Crystal & Symmetry & Case & experiment & Functional & Remark & Result \\
\hline
orthorhombic SrIn₂GeO₆ & No. 36 & - & - & DFT (r2SCAN) & - & ρ 5.71 g/cm^3; decomposition energy (negative if stable) 136 meV/atom; atomisation energy per atom 4.82 eV atom⁻¹ \\
Mn2O3 & Fdd2 & - & Mn2O3 (phase not stated): density = 5 g/cm³ & r2SCAN+U & - & ρ 5.18 g/cm^3 \\
BaCoPd4 & P-6m2 & - & - & DFT (PBEsol) & - & magnetic moment 0.00 μ_B/atom \\
tetragonal V₂O(PO₄) & No. 141 & - & V2O(PO4) (C2/c): ordered moment = 1.2 μB (single crystal, for V, 4 K, single-crystal neutron diffraction); VP0.5O2.5 (alloy, C2/c): saturation moment per atom = 0.0675 μB (2 K, magnetisation) & r2SCAN+U & - & maximum local magnetic moment 1.92 μ_B; μ_0M_s 0.65 T; unsigned degree of spin polarisation at E_F 100 %; FM stabilisation energy against the most favourable competing order 12.6 meV per magnetic atom \\
monoclinic MgBe₂H₆ & No. 15 & - & - & hybrid DFT (HSE06) & - & calculated smallest direct gap 6.09 eV \\
BeB2C2 & Cc & - & - & DFT (r2SCAN) & - & ρ 2.31 g/cm^3; decomposition energy (negative if stable) 25 meV/atom; atomisation energy per atom 6.42 eV atom⁻¹ \\
triclinic SrMo₂O₄ & No. 2 & - & - & DFT (r2SCAN) & - & ρ 6.34 g/cm^3; decomposition energy (negative if stable) 56 meV/atom \\
rhombohedral RuTeS & No. 148 & - & - & r2SCAN+rVV10 & - & magnetic moment 0.00 μ_B/atom \\
BeMn3O4 & I-42m & - & - & hybrid DFT (HSE06) & - & V/N 11.1 A^3/atom \\
tetragonal Tl₂RaGeTe₄ (211) surface & No. 121 & - & - & DFT (r2SCAN) & - & surface formation energy 0.26 J m-2 \\
orthorhombic KNaMn₄As₂Te₂ & No. 38 & - & - & r2SCAN+rVV10 & - & maximum local magnetic moment 4.00 μ_B; μ_0M_s 0.00 T; FM stabilisation energy against the most favourable competing order -419 meV per magnetic atom \\
monoclinic Sc₂CrMoN₅ & No. 11 & - & - & DFT (r2SCAN) & - & magnetic moment 0.00 μ_B/atom \\
orthorhombic Sc₃InSe₄ & No. 25 & - & - & r2SCAN+rVV10 & - & magnetic moment 0.00 μ_B/atom \\
B3O3N & P63/mmc & - & - & DFT (r2SCAN) & - & magnetic moment 0.00 μ_B/atom \\
rhombohedral Cu₂FeAlO₄ & No. 166 & - & - & r2SCANh & - & V/N 10.5 A^3/atom \\
monoclinic Cu₃Al & No. 5 & - & - & r2SCAN+rVV10 & - & magnetic moment 0.00 μ_B/atom \\
ThFeCH & P42/mmc & j: 0.41, double counting: fixed, bands: r2scan, kelvin: 600 & - & r2SCAN+DMFT at 600 K with J = 0.41 eV and a fixed double counting & - & share of the density of states projected onto magnetic ions at the poorer gap edge in dynamical mean-field theory (0 if there is no gap or a wide band sets it) 0.00 % \\
tetragonal Ca₃Pm₃TlCSbN (110) surface & No. 99 & - & - & DFT (r2SCAN) & - & work function 2.16 eV \\
triclinic W₉C & No. 1 & - & - & DFT (r2SCAN) & - & decomposition energy (negative if stable) 64 meV/atom \\
cubic K₂Sn₂Se₃ (110) surface & No. 198 & - & - & r2SCAN+rVV10 & - & surface formation energy 0.31 J m-2 \\
tetragonal CuFeO₂ & No. 110 & - & CuFeO2 (delafosite, R-3m): ordered moment = 4.4 μB (for Fe); CuFeO2 (delafossite, rhombohedral, R-3m): saturation moment per atom = 1.25 μB (powder, in a saturating field, 8 K, pulsed-field magnetization) & r2SCAN+U & - & maximum local magnetic moment 3.71 μ_B; μ_0M_s 0.00 T; FM stabilisation energy against the most favourable competing order -188 meV per magnetic atom \\
tetragonal Nb₃MnC & No. 129 & - & - & DFT (r2SCAN) & - & maximum local magnetic moment 3.40 μ_B; μ_0M_s 0.00 T; unsigned degree of spin polarisation at E_F 0.00 %; FM stabilisation energy against the most favourable competing order -52 meV per magnetic atom \\
orthorhombic NiSO₄ & No. 63 & - & - & r2SCAN+U & - & compression modulus 94 GPa \\
Mo4Ir5Ge & C2/m & - & - & DFT (r2SCAN) & - & magnetic moment 0.00 μ_B/atom \\
Mn4Pt3Al4 & P4/mmm & - & - & DFT (r2SCAN) & - & maximum local magnetic moment 3.91 μ_B; μ_0M_s 0.00 T; unsigned degree of spin polarisation at E_F 0.00 %; FM stabilisation energy against the most favourable competing order -112.6 meV per magnetic atom \\
hexagonal Mn₃AsPo₂ & No. 194 & - & - & DFT (r2SCAN) & the magnetic order is undecided & magnetic moment 0.69 μ_B/atom \\
orthorhombic SrZnTe₂ & No. 62 & - & - & DFT (r2SCAN) & - & formation enthalpy -1.12 eV atom⁻¹ \\
monoclinic Ru₃O₄ & No. 12 & - & - & DFT (r2SCAN) & - & ρ 7.26 g/cm^3; atomisation energy per atom 5.07 eV atom⁻¹ \\
orthorhombic InGaGeTe (012) surface & No. 51 & - & - & r2SCAN+rVV10 & - & surface formation energy 0.63 J m-2 \\
triclinic ZrNbMoS₅ & No. 1 & - & - & r2SCAN+rVV10 & - & ρ 4.87 g/cm^3; atomisation energy per atom 5.63 eV atom⁻¹ \\
monoclinic PbCu₂O₂ & No. 15 & - & volume = 15.08 Å³/atom (diffraction) & DFT (r2SCAN) & - & V/N 15.0 A^3/atom \\
tetragonal BaSe₂S & No. 113 & - & - & r2SCAN+rVV10 & - & formation enthalpy -1.24 eV atom⁻¹ \\